{"compound": "ClCu", "space_group": "Pa-3, #205", "method": "HSE06", "calculated least direct gap [eV]": 2.23, "expt.": "ClCu (F-43m): band gap = 3.4 eV (direct)"}
{"compound": "Cs2AgIrF6", "space_group": "Fm-3m", "method": "HSE06", "calculated least direct gap [eV]": 3.58}
{"compound": "KAgHgSe2", "space_group": "Cmc21", "method": "r2SCAN+rVV10", "calculated least direct gap [eV]": 1.36}
{"compound": "Ag3AsS3", "space_group": "R3c", "method": "HSE06", "calculated least direct gap [eV]": 2.48, "expt.": "smallest direct gap = 2.17 eV (optical absorption)"}